Computed values

Compound, Symmetry, System, Method, Calculated min. direct gap [eV], measured
monoclinic HfO2, No. 14, "(001) biaxial strain, ε = -1%", DFT (PBE), 4.156, "unstrained HfO2 (monoclinic, P21/c): smallest direct gap 5.61 eV (powder, 300 K, diffuse reflectance)"
GeSi2N4, Cc, -0.8% uniaxial strain along [010], HSE06@PBE, 4.916, -